Computed values

formula  symmetry  case  functional  remark  result  experimental value
AlCoPtTi  R3m  -  DFT-PBEsol  -  largest spin moment on one atom 1.240 μB  -
AsFe₃(10-10) surface  P6₃/mmc  d_slab = 13.0 Å  DFT-r2SCAN  -  magnetic moment 2.05 μB/atom  -
β-silver tetraiodocadmate(101) surface  I-42m  d_slab = 5.7 Å  DFT (LDA)  -  electron affinity 3.74 eV  -
VMo2B2  P4/mbm  (101) surface, 9.6 Å film  DFT-PBEsol  -  density of states within about 0.2 eV of the Fermi level 0.560 states/eV per atom  -
Cd6SSeTe4  P3m1  neutral Cd vacancy (site 6 of 6), 36-atom cell  DFT (LDA)  -  largest spin moment on one atom 0.000 μB  -
Ba₂S₃Y(10-10) surface  P-3m1  d_slab = 14.4 Å  HISS  -  theoretical band gap 0.00 eV  -
BrHHfS  -  tantalum dopant on a hafnium site in a sheet, site fraction 1/9  DFT-HSE06  doubtful: it includes the strain energy of another functional's geometry  substitution energy 3.17 eV  -
Sc3Cu4Ge4  C2/m  Zr substituting for Sc (6-fold site), 1 in 9  AM05  -  density of states within about 0.4 eV of the Fermi level 0.260 states/eV per atom  -
Mg2TiO4  P4122  -  M06-2X  -  theoretical widest gap near the Fermi level 8.618 eV; theoretical gap between filled and empty levels 8.618 eV  -
AgGaGeSe4  I-4  Ni substituting for Ga, 1 in 5  DFT-HSE06  -  theoretical widest gap near the Fermi level 0.941 eV; theoretical gap between filled and empty levels 0.941 eV; net spin moment of the cell 3 μB; largest spin moment on one atom 1.564 μB  undoped Ag0.5Ga0.5Ge0.5Se2 (alloy, I-42d): band gap 2.01 eV (UV-Vis diffuse reflectance)
Y3TiO6  R3  -  DFT-r2SCAN  -  highest zone-centre vibration of the computed cell 614.0 cm⁻¹; largest spin moment on one atom 0.727 μB; energy of mixing from Ti2O3 and Y2O3 in the R-3c structure 54.33 meV/atom  -
Ge₃Si₅Sn₂  Imm2  -  DFT-r2SCAN  -  theoretical widest gap near the Fermi level 0.244 eV; theoretical gap between filled and empty levels 0.244 eV  -
Mg2Sc3GaO8  Cm  neutral Sc vacancy (site 3 of 3), 28-atom cell, from the pure elements  DFT-PBEsol  -  formation energy 13.72 eV  -
BaO₆SrTaZr  F-43m  -  DFT-r2SCAN  -  bulk modulus 179 GPa  -
PSb₃Sn₂Zn₂  C2  gallium dopant on a zinc site, site fraction 1/8  DFT-HSE06  doubtful: it includes the strain energy of another functional's geometry  substitution energy 0.60 eV  -
americium trichloride (AmCl₃)  P6₃/m  (0001) facet, d_slab = 8.2 Å  GAM  -  magnetic moment 1.50 μB/atom  -